DFT results

Formula, Symmetry, Case, Theory, Remark, Result, measured
InLi2Sb, P4/mmm, "(001) biaxial strain, ε = +2.4%", PBE+D3(BJ), -, density of electronic states g(E) within roughly 0.2 eV on either side of the Fermi level 0.305 states/eV per atom, -
titanium diselenide, -, 2D sheet, rSCAN, -, density of electronic states g(E) within roughly 0.2 eV on either side of the Fermi level 0.187 states/eV per atom, -
Ge2Li2MgSn, R3m, "(0001) biaxial strain, ε = +0.8%", optB88-vdW, -, density of electronic states g(E) within roughly 0.2 eV on either side of the Fermi level 0.162 states/eV per atom, -
TiWC, P3m1, -, DFT-r2SCAN, -, density of electronic states g(E) within roughly 0.2 eV on either side of the Fermi level 0.243 states/eV per atom; average Fermi velocity 2.373 10⁵ m/s, -
InAlNSb, R3m, -0.75% uniaxial strain along [1-100], DFT-PBEsol, -, density of electronic states g(E) within roughly 0.2 eV on either side of the Fermi level 0.247 states/eV per atom, -
O4TiW, P-6m2, in the WMoO4 lattice, PBE+D3(BJ), doubtful, density of electronic states g(E) within roughly 0.2 eV on either side of the Fermi level 0.147 states/eV per atom, -
Nb2Te5, Cmmm, -, DFT-PBE, -, density of electronic states g(E) within roughly 0.2 eV on either side of the Fermi level 0.715 states/eV per atom, -
platinum, -, under 3 GPa, DFT-PBE, -, "density of electronic states g(E) within roughly 0.2 eV on either side of the Fermi level 1.838 states/eV per atom; average Fermi velocity 4.201 10⁵ m/s; orientationally averaged unscreened plasma frequency 8.610 eV; product of resistivity and electron mean free path, averaged over directions 3.549 10⁻¹⁶ Ω m²", Pt (Fm-3m) at ambient pressure: plasma energy = 5.15 eV (Drude fit by eye to infrared optical constants)